First-principles data

With DFT (PBEsol), we obtain for Ti₃Ge₂SiN₈ (R3m, no. 160) a volume per atom of 10.0 Å³/atom.
With rSCAN, we obtain for SnSc₃ (Pm3̄m, no. 221) a volume per atom of 22.9 Å³/atom.
With DFT (PBEsol), we obtain for Bi₃Sc₄Se (Cmmm, no. 65) (Immm ordering, 42% unlike pairs) a volume per atom of 24.6 Å³/atom.
Calculations on NaLiV2Se3S (C2/m) (-1.5% biaxial strain in the (001) plane) with r2SCAN meta-GGA yield a volume per atom of 16.9 Å³/atom.
With Stillinger-Weber (force field), we obtain for Cd3Hg2Se4Te (Imm2) a volume per atom of 29.1 Å³/atom.
Calculations on C₁₁H₇AuIN (P1̄, no. 2) with r2SCAN+D3(BJ) yield a volume per atom of 12.7 Å³/atom. In the lab, C11H7AuIN (P-1) shows a volume of 13.35 Å³/atom (296 K, diffraction).
Calculations on CTe2 (Pbcn) with MACE-MPA-0+D3(BJ) (machine-learned potential) (remark: doubtful: it relaxed to a cell whose proportions differ from the given one's by over 8%) yield a volume per atom of 33.0 Å³/atom.
With r2SCAN meta-GGA, we obtain for ordered CdS₀.₈Se₀.₂ (R3m, no. 160) ((0001)-plane biaxial strain: +1%) a volume per atom of 26.4 Å³/atom.
With DFT (PBEsol), we obtain for Pt₃O₄ (platinum(II,IV) oxide) (Pm3̄n, no. 223) (uniaxial strain ε = -1.5% along [001]) a volume per atom of 12.3 Å³/atom.
With DFT (PBEsol), we obtain for NiCaSi₂ (R3̄m, no. 166) a volume per atom of 17.0 Å³/atom.
With r2SCAN meta-GGA, we obtain for Pt₄Mg₂B (Cmmm, no. 65) (at 12 gigapascals) a volume per atom of 14.1 Å³/atom.
With MACE-MPA-0 (machine-learned potential), we obtain for Ga₃ZnNi₄La₂ (P4̄m2, no. 115) a volume per atom of 17.8 Å³/atom.